* tin(II) selenide, nanosheet: RPBE (remark: doubtful: it relaxed to a cell whose proportions differ from the given one's by over 8%) theoretical band gap 1.3 eV
* Ti2Rh5Cu2Al5 in P4mm: SevenNet-l3i5 (machine-learned potential) lowest optical phonon at the zone centre (negative if imaginary) 43.91 cm⁻¹
* MgZnO<sub>2</sub> in R-3m, #166: MACE-MPA-0 (machine-learned potential) energy relative to the R3m structure 27.70 meV/atom
* HfZr<sub>3</sub>N<sub>4</sub> in Pm-3m, #221: SevenNet-0 (machine-learned potential) bulk modulus 267 GPa
* manganese(IV) oxide in P4<sub>2</sub>/mnm, #136, on the lattice of PtO2: DFT (PBEsol) density of states at the Fermi level 0.487 states/eV per atom, spin polarisation near the Fermi level 98.40 %, largest spin moment on one atom 2.666 μB; vs observed: unstrained MnO2 (P42/mnm): ordered moment = 2.34 μB (for Mn)
* HfZrTi2W8 in P3m1, +2.4% biaxial strain in the (0001) plane: DFT-LDA density of states within about 0.4 eV of the Fermi level 0.611 states/eV per atom
* Cd4SeTe3 in P3m1, +2% biaxial strain in the (0001) plane, other dimensions held: bond-order (force field) energy relative to the unstrained cell 7.226 meV/atom, mean in-plane stress, positive in tension 1.733 GPa
* LiCuBr<sub>2</sub> in P-4m2, #115: RPBE+D3 theoretical band gap 2.0 eV
* SnSi<sub>3</sub> in P-4m2, #115: GFN1-xTB (tight binding) elastic constant C44 38.61 GPa, Poisson's ratio (Hill average) 0.320, Vickers hardness (empirical estimate) 4.960 GPa, longitudinal speed of sound in a polycrystal 5.960 km/s, transverse speed of sound in a polycrystal 3.066 km/s, elastic Debye temperature 353.8 K
* CrFe<sub>3</sub>O<sub>6</sub> in R3, #146: rSCAN largest spin moment on one atom 3.950 μB
* Ag<sub>2</sub>InSn in P-6m2, #187: PET-MAD-S 1.6 (machine-learned potential) lowest optical phonon at the zone centre (negative if imaginary) 40.76 cm⁻¹
* wurtzite zinc(II) sulfide in P6<sub>3</sub>mc, #186, -1.5% uniaxial strain along [1-100]: Stillinger-Weber (force field) energy relative to the unstrained cell 0.949 meV/atom, uniaxial stress, positive in tension -1.051 GPa